Calculated properties

With DFT-LDA, we obtain for TiSn2S3Se3 [P3m1] a ΔHf of -0.68 eV/atom.

Calculations on Ta3Al3C5 [P63/mmc] with DFT (PBEsol) yield a D_calc of 9.347 g/cc, an average nearest-neighbour interatomic distance of 2.082 Å, a unit cell dimension a of 3.243 Å, a c lattice constant of 26.68 Å and a ⟨d⟩ from the Ta site to its 6 NNs of 2.284 Å.

Calculations on SnSiO4 [F-43m] with DFT (PBEsol) yield an average volume per atom of 22.5 Å^3/atom.

With GFN1-xTB (tight binding), we obtain for rock-salt TiN [Fm-3m] (+1% uniaxial strain along [001]) an average volume per atom of 9.2 Å^3/atom. Measurements on unstrained TiN (Fm-3m) find a volume of 9.51 Å³/atom (diffraction).